Computed values

crystal & space group & theory & result & observed \\
\hline
tetragonal Li2AuH2 & I4/mmm & r²SCAN & mean atomic volume 11 A^3/atom & - \\
CaInN & Cmcm & r2SCAN+rVV10 & spin polarization of the current (negative for minority spin) 0.0 %; rms Fermi velocity 7.37 10⁵ m/s; smallest principal value of the plasma frequency tensor 0.70 eV; ρ × λ 122.1 10⁻¹⁶ Ω m²; ρλ along the best axis 50.1 10⁻¹⁶ Ω m²; ρλ figure of merit along the least favorable axis 465.9 10⁻¹⁶ Ω m² & - \\
defect chalcopyrite HgAl2Se4 & I-4 & r²SCAN & magnetization M 0.0 μB/atom & - \\
trigonal CaAl2Si2 & P-3m1 & PBEsol & magnetization M 0.0 μB/atom & - \\
rhombohedral BiIn3O6 & R3 & HSE06 & calculated energy band gap 2.9 eV & - \\
tetragonal ZrTiO4 & I-4m2 & an independent-particle absorption spectrum (r2SCAN, shifted to G0W0's gap) & calculated absorption onset relative to the band gap 0.37 eV & - \\
monoclinic KHoTi2O6 & C2/m & r2SCAN, of the electrons alone, at long wavelengths & RI 2.372; linear birefringence 0.055 & - \\
cubic LiNiAlSi & F-43m & PBEsol & formation energy per atom -0.4 eV/atom & - \\
tetragonal YBeAl3 & I4mm & r²SCAN & magnetization M 0.0 μB/atom & - \\
tetragonal YAlSi & I41md & r²SCAN & mean atomic volume 20 A^3/atom & YAlSi (Cmcm): volume = 19.57 Å³/atom (diffraction) \\
Zn3InGaS5 & R3m & r2SCAN+rVV10, from the elastic constants & polycrystalline longitudinal sound velocity 4.81 km/s; transverse elastic wave velocity vt of the polycrystalline material 2.39 km/s; Debye characteristic temperature from elastic data 292 K & - \\
cubic In7GeIrO8 & F-43m & r²SCAN & crystal density 7.57 g/cc; formation energy with respect to competing phases -25 meV per atom; E_coh 4.50 eV/atom & - \\
monoclinic Ca(IO3)2 & P21 & r²SCAN & maximum thickness-shear electromechanical coupling coefficient k² 28.1 % & - \\
L10 TaIr & - & PBE & crystal density 19.24 g/cc; formation energy with respect to competing phases -10 meV per atom; E_coh 8.33 eV/atom; electronic density of states at the Fermi level N(EF) 0.73 per eV per atom & - \\
orthorhombic Sc3ReC4 & Immm & r2SCAN+rVV10 & formation energy per atom -0.6 eV/atom & - \\
tetragonal Nb2MoSi2 & P4/mbm & r²SCAN & formation energy per atom -0.6 eV/atom & - \\